Calculated properties

When LiSrPd in P-6m2 is calculated with r²SCAN, the total magnetic moment per atom is 0.00 μB per atom.
We ran DD-r2SCANH with spin-orbit coupling on Tl2WO3(TeO3) in R3m and found that its minimum direct energy gap less the fundamental gap with the dielectric-dependent hybrid DD-r²SCANH is 0.50 eV.
In the lab, SnWO4 (Pnna) shows a volume of 13.65 Å³/atom (diffraction). When stannous tungstate (SnWO4) in P2/c is calculated with HSE, the V/N is 16.2 Å^3/atom.
When Bi2Ge2TeSe4 in P-3m1 is calculated with HSE, the calculated E_g^dir is 1.10 eV.
When Ho9Ti6TaO28 in R-3m is calculated with r²SCAN, the V/N is 11.9 Å^3/atom.
When NaScI3 in P-6c2 is calculated with r2SCAN+rVV10, the total magnetic moment per atom is 0.00 μB per atom.
When AcRu2In2B in P3 is calculated with r²SCAN, the ρ is 8.48 g/cc, the signed distance to the hull of all other phases (positive above) is 227 meV per atom, the cohesive energy of the solid is 4.75 eV per atom and the DOS at the Fermi level is 0.70 per eV per atom.
When Ti4Nb2O13 in C2/c is calculated with r2SCAN with independent particles and HSE06's gap, at 589 nm, the birefringence Δn at 589 nm for a photon energy below the direct gap is 0.109 and the index of refraction at λ = 589 nm (if hν is below the direct bandgap) is 2.48.
When YGa2 in P6/mmm is calculated with r²SCAN, the ρ is 6.07 g/cc, the signed distance to the hull of all other phases (positive above) is -63 meV per atom, the cohesive energy of the solid is 4.04 eV per atom and the DOS at the Fermi level is 0.36 per eV per atom.
We ran r²SCAN on LaCr2B6 in Immm and found that its ρ is 5.88 g/cc and its DOS at the Fermi level is 0.39 per eV per atom.
When Na2Li2Cu2Se3 in Immm is calculated with HSE, the formation energy from the elements is -0.96 eV per atom.
We ran r2SCAN, of the electrons alone, at long wavelengths on ScHO in R-3m and found that its optical refractive index is 2.320 and its birefringence Δn is 0.104.
When rock salt thorium monoantimonide is calculated with r2SCAN+rVV10, the ρ is 9.18 g/cc, the signed distance to the hull of all other phases (positive above) is -46 meV per atom, the cohesive energy of the solid is 5.66 eV per atom and the DOS at the Fermi level is 0.73 per eV per atom.
We ran HSE on Al2BP2O8(PO4) in I-4 and found that its calculated VBM–CBM gap is 8.03 eV.
When Zn(HCO2)(OH) in Cc is calculated with r2SCAN, of the electrons alone, at long wavelengths, the optical refractive index is 1.632 and the birefringence Δn is 0.167.
When PdAu2Hg in P4/mmm is calculated with GGA-PBEsol, the intrinsic (phonon-limited) resistivity along the easy transport direction at 300 K is 3.78 micro-ohm cm, the electrical resistivity anisotropy ratio (max/min) is 2.57, the phonon-limited electrical resistivity at 77 K from the Ziman formula is 1.00 micro-ohm cm, the temperature coefficient of resistivity (TCR) due to electron-phonon scattering at 300 K is 0.34 % per K, the Drude relaxation time at 300 K is 31.9 fs and the DFT-PBEsol intraband plasma frequency is 5.69 eV.
When SrLa2Ga2O7 in I4/mmm is calculated with r²SCAN, the formation energy from the elements is -2.98 eV per atom.
We ran r²SCAN on La2YPd2 in P4/mbm and found that its V/N is 26.5 Å^3/atom.
When LaMgPd2 in Fm-3m is calculated with r2SCAN+rVV10, the total magnetic moment per atom is 0.00 μB per atom.
Experiment gives TaSeS (1T, P-3m1) a band gap of 0 eV (a metal, no gap). When TaSeS in R3m is calculated with r²SCAN, the calculated VBM–CBM gap is 0.00 eV.
When LiUF6 in R-3 is calculated with r2SCAN+U, the formation energy from the elements is -3.65 eV per atom.
We ran r2SCAN+rVV10 on Hg2Sb3Cl in C2/c and found that its lowest zone-centre optical mode frequency is 22 cm⁻¹, its wavenumber of the highest vibrational mode at the Brillouin zone center with TO–LO splitting is 187 cm⁻¹ and its mean wavenumber of the polar vibrational modes is 62 cm⁻¹.
We ran HSE on double perovskite barium indium niobate and found that its calculated VBM–CBM gap is 5.12 eV.
We ran r2SCAN+rVV10 on CsTaSeF4 in Ama2 and found that its total magnetic moment per atom is 0.00 μB per atom.
We ran r2SCAN+rVV10 with independent particles and HSE06's gap, where absorption reaches 1 per μm on InNbCl6 in P312 and found that its absorption onset (α = 1 μm⁻¹) is 1.10 eV.
We ran r²SCAN on Li2MgHfO4 in Imm2 and found that its ρ is 5.93 g/cc, its signed distance to the hull of all other phases (positive above) is 13 meV per atom and its cohesive energy of the solid is 5.81 eV per atom.
When CaBN in Pnma is calculated with HSE, the calculated VBM–CBM gap is 0.00 eV.
When Zr2Se3S in R-3m (gap: G0W0, wavelength: 1550, thickness: 500) is calculated with an independent-particle absorption spectrum (r2SCAN, shifted to G0W0's gap) (remark: on G0W0's gap), the absorption coefficient at 1550 nm is 0.00 per μm, the theoretical maximum solar cell efficiency for a film 500 nm thick is 28.7 %, the n at 1550 nm is 3.15 and the 1550 nm birefringence is 0.132.
We ran r²SCAN on Lu3(BO3)(CO3)3 in R-3c and found that its high-frequency dielectric constant is 2.88, its lowest zone-centre optical mode frequency is -47 cm⁻¹ and its wavenumber of the highest vibrational mode at the Brillouin zone center with TO–LO splitting is 1619 cm⁻¹.
When potassium dihydrogen vanadate (KVO2(OH)2) in Fdd2 is calculated with r²SCAN, the V/N is 13.4 Å^3/atom.
When ZnAu2Br4 in Ima2 (wavelength: 1550) is calculated with at 1550 nm, r2SCAN carried to HSE06's gap by Miller's rule, the largest effective NLO coefficient among phase-matching directions at 1550 nm is 1.49 pm/V, the d_eff²/n³ for phase-matched SHG at 1550 nm is 0.30 pm²/V², the orientationally averaged second-order non-linear coefficient d for a 1550 nm pump is 2.08 pm/V and the d_max at 1550 nm for E(2ω) ∥ E(ω) is 3.05 pm/V.
We ran r2SCAN, averaged at 300 K on CaZn4O5 in I-4 and found that its average effective mass of holes is 2.60 m_e.